{"formula": "Ge3Si7", "sg": "Imm2", "xc": "DFT (PBE)", "volume [A^3/atom]": 21.3}
{"formula": "TaWS₄", "sg": "Pmma", "xc": "PBE+D3(BJ)", "volume [A^3/atom]": 18.1}
{"formula": "TiMoGe₂Si₂", "sg": "C2", "xc": "DFT (PBE)", "volume [A^3/atom]": 14.8}
{"formula": "zincblende SnSi", "xc": "PET-OMAD-S (machine-learned potential)", "volume [A^3/atom]": 26.9}
{"formula": "CuAu-ordered InGaP2", "sg": "P-4m2", "xc": "GFN1-xTB (tight binding)", "volume [A^3/atom]": 24.1}
{"formula": "Sr₂Pb₂BiAs₂Cl₃", "sg": "Cm", "xc": "DFT (LDA)", "volume [A^3/atom]": 28.2}
{"formula": "1T-PtSSe", "xc": "optB88-vdW", "remark": "doubtful: it relaxed to a cell whose proportions differ from the given one's by over 8%", "volume [A^3/atom]": 20.5}
{"formula": "tetragonal CrB", "sg": "I41/amd", "xc": "revPBE", "volume [A^3/atom]": 8.4, "lab value": "CrB (Cmcm): volume 8.55 Å³/atom (diffraction)"}
{"formula": "InGa₂Al₃P₆", "sg": "Cm", "xc": "PET-OMat-S (machine-learned potential)", "volume [A^3/atom]": 21.7}
{"formula": "L12 Pd₃Pt", "xc": "DFT (r2SCAN)", "volume [A^3/atom]": 15.0}
{"formula": "Hg2SeS", "sg": "P-4m2", "xc": "DFT (r2SCAN)", "volume [A^3/atom]": 27.9}
{"formula": "Ir₂ZnB₂", "sg": "I4/mmm", "xc": "PET-OMat-S (machine-learned potential)", "volume [A^3/atom]": 11.4, "lab value": "volume 11.08 Å³/atom (diffraction)"}
{"formula": "In₅Al₃P₃Sb₅", "sg": "Pm", "xc": "SevenNet-l3i5 (machine-learned potential)", "volume [A^3/atom]": 30.1}
{"formula": "HfPbGeSiO8", "sg": "P-1", "xc": "SevenNet-0 (machine-learned potential)", "volume [A^3/atom]": 11.1}
{"formula": "YPt₂Ga₂", "sg": "I4/mmm", "xc": "DFT (PBE)", "volume [A^3/atom]": 18.5}
{"formula": "OsFe₃C₄", "sg": "R3", "xc": "DFT (LDA)", "volume [A^3/atom]": 8.6}